When Al0.5In0.5N (alloy, wurtzite, P63mc) is measured, the optical gap is 2.56 eV (film, sputtered on sapphire, degenerate n-type 10^20-10^21 cm-3, Burstein-Moss shifted). At the DFT-r2SCAN level, InAlN2 in R-3m (at a pressure of 10 GPa) shows a theoretical lowest direct bandgap of 3.269 eV.

According to AM05, InGa2Al3As6 in Pmm2 has a theoretical lowest direct bandgap of 0.745 eV.

When unstrained ZnSe0.5Te0.5 (alloy, F-43m) is measured, the band gap is 2.3 eV. At the DD-RSH-CAM+SOC level, Zn2TeSe in Cm (biaxial ε_∥ = +0.8%, (001) plane) shows a theoretical lowest direct bandgap of 2.329 eV.

According to DD-RSH-CAM, Rb2GeF2Cl4 in I4/mmm (on the lattice of Cs2GeF2Cl4) has a theoretical lowest direct bandgap of 7.406 eV.

According to EV93, PdAs2 in C2/c has a theoretical lowest direct bandgap of 0.592 eV.

According to WC, Fr2AgAsCl6 in Fm-3m has a theoretical lowest direct bandgap of 2.243 eV.

At the HSEsol level, Pb3CdSe3Te in R3m shows a theoretical lowest direct bandgap of 0.936 eV and a hole effective mass (harmonic mean over directions) of 0.276 m0.

Experiment gives unstrained ZnMoO4 (P2/c) a band gap of 3.17 eV (powder, diffuse reflectance). At the MS0 level, ZnMoO4 (zinc molybdate) in P2_1/c (biaxial ε_∥ = -1.5%, (001) plane) shows a theoretical lowest direct bandgap of 4.534 eV.

At the DFT-HSE06 level, Tl2YbCl4 in I4/mmm (constrained to the Cs2YbCl4 lattice) shows a theoretical lowest direct bandgap of 1.762 eV.

According to DD-PBE0, AuAgCl6 in R-3 (remark: doubtful: the step to a band edge, which was taken from another method's bands, may not hold here) has a theoretical lowest direct bandgap of 1.342 eV.

According to r2SCAN0, Na3Ag3Sb2 in R-3m (under uniaxial strain of +2% in the [0001] direction, other dimensions fixed) has a theoretical lowest direct bandgap of 1.952 eV, an E_strain of 1.481 meV atom⁻¹ and a uniaxial stress σ (positive in tension) of 0.887 GPa.

According to DFT-PBEsol, Ba2AlNbO6 (barium aluminum niobate) in P4/mmm has a theoretical lowest direct bandgap of 0.795 eV.

At the PBE0 level, In2BP3 in I-4m2 (uniaxial [001] strain of +3%) shows a theoretical lowest direct bandgap of 1.760 eV.

At the vdW-DF3-opt1 level, CsRbTeF6 in P3 (+1% biaxial strain in the (0001) plane) shows a theoretical lowest direct bandgap of 4.024 eV.

At the DFT-PBEsol level, HfZr2TiO8 in P-42m (biaxial ε_∥ = +0.5%, (100) plane) shows a theoretical lowest direct bandgap of 3.436 eV.

At the HISS level, CdHgTe2 in I-42d shows a theoretical lowest direct bandgap of 0.999 eV.

Experimentally, unstrained ZnCd2Se3 (alloy, P63mc) has a band gap of 1.99 eV (295 K, photoluminescence). At the DFT-HSE06 level, ZnCd2Se3 in P3m1 (under uniaxial strain of -3% in the [0001] direction, other dimensions fixed) shows a theoretical lowest direct bandgap of 1.705 eV, an E_strain of 7.330 meV atom⁻¹ and a uniaxial stress σ (positive in tension) of -2.926 GPa.

At the PBE0 level, AlIn3NP3 in Cm (shear strain of +3.6% between the [100] and [010] directions) shows a theoretical lowest direct bandgap of 1.095 eV, an E_strain of 2.883 meV atom⁻¹ and a σ_shear of 1.213 GPa.

At the DD-RSH-CAM level, InAl5P6 in C222 shows a theoretical lowest direct bandgap of 2.453 eV.

According to mBJ, AlBN2 in R3m (uniaxial [0001] strain of -1.5%) has a theoretical lowest direct bandgap of 5.397 eV.

According to DFT-PBEsol, CuZnScSe3 in Cm has a theoretical lowest direct bandgap of 1.149 eV.

According to DD-RSH-CAM, NaLi2AuI4 in I-42m has a theoretical lowest direct bandgap of 4.762 eV.

Experimentally, Mg3CdTe4 (alloy, F-43m) has a band gap of 2.8 eV (film). At the DFT-r2SCAN level, Mg3CdTe4 in P-43m (at a pressure of 1 GPa) shows a theoretical lowest direct bandgap of 2.479 eV.

According to DFT-HSE06, SrCu2SiSSe3 in P1 has a theoretical lowest direct bandgap of 2.303 eV and a hole effective mass (harmonic mean over directions) of 0.725 m0.

According to sX-LDA, K2RbTlI4 in P2/m has a theoretical lowest direct bandgap of 3.828 eV.

At the GW (G0W0@r2SCAN) level, MgCdTe2 in P-4m2 shows a theoretical lowest direct bandgap of 2.695 eV.

According to DFT-PBEsol, Al3SbS4Se2 in Cm has a theoretical lowest direct bandgap of 2.083 eV.

At the GLLB-SC level, Zn3Ga2Se6 in R3 (uniaxial [0001] strain of -1%) shows a theoretical lowest direct bandgap of 2.297 eV.

At the B1WC level, MoCl6 in R-3 (at a pressure of 8 GPa) shows a theoretical lowest direct bandgap of 1.412 eV.

At the DFT-HSE06 level, Cs2NaRhF6 in Fm-3m (biaxial ε_∥ = +3%, (001) plane) shows a theoretical lowest direct bandgap of 4.358 eV.

At the DFT (LDA) level, Al2CO (aluminum monoxycarbide) in P-4m2 shows a theoretical lowest direct bandgap of 1.288 eV.

According to RS-DDH, Fr2PdH6 in Fm-3m (at a pressure of 2 GPa) has a theoretical lowest direct bandgap of 5.516 eV.